Computed values

We ran HSE06 on pseudobrookite Ga2TiO5 and found that its calculated electronic band gap is 4.7 eV.

When triclinic Fe1 Mg2 Os2 Ru3 Si8 (#2) is calculated with HSE06, the calculated electronic band gap is 0.4 eV.

When orthorhombic Ac3 Al1 Te6 (#18) is calculated with HSE06, the calculated electronic band gap is 1.1 eV.

We ran DD-RSH-CAM with spin-orbit coupling on α-Bi2O2(SeO3) (#39) and found that its calculated electronic band gap is 4.6 eV.

We ran HSE06 on TaIrSn (P42/mmc) and found that its calculated electronic band gap is 1.0 eV. Measurements on TaIrSn (F-43m) find an optical gap of 2.4 eV (diffuse reflectance).

We ran HSE06+D3 on Sn3Sb2O8F2 (P21/c) and found that its calculated electronic band gap is 2.6 eV.

We ran r2SCAN on monoclinic As5 Sc6 Te1 (#12) and found that its calculated electronic band gap is 0.0 eV.

We ran r2SCANh on TlAgZn7Be7S16 (Cm) and found that its calculated electronic band gap is 2.0 eV.

We ran HSE06 on GeSi2O6 (C2) and found that its calculated electronic band gap is 6.8 eV.

We ran HSE06 on H-type La2Si2O7 (#2) and found that its calculated electronic band gap is 6.8 eV.

When orthorhombic F2 O1 Ru1 (#65) is calculated with HSE06, the calculated electronic band gap is 2.2 eV.

We ran HSE06 on trigonal Ga4 In2 O9 (#165) and found that its calculated electronic band gap is 3.7 eV.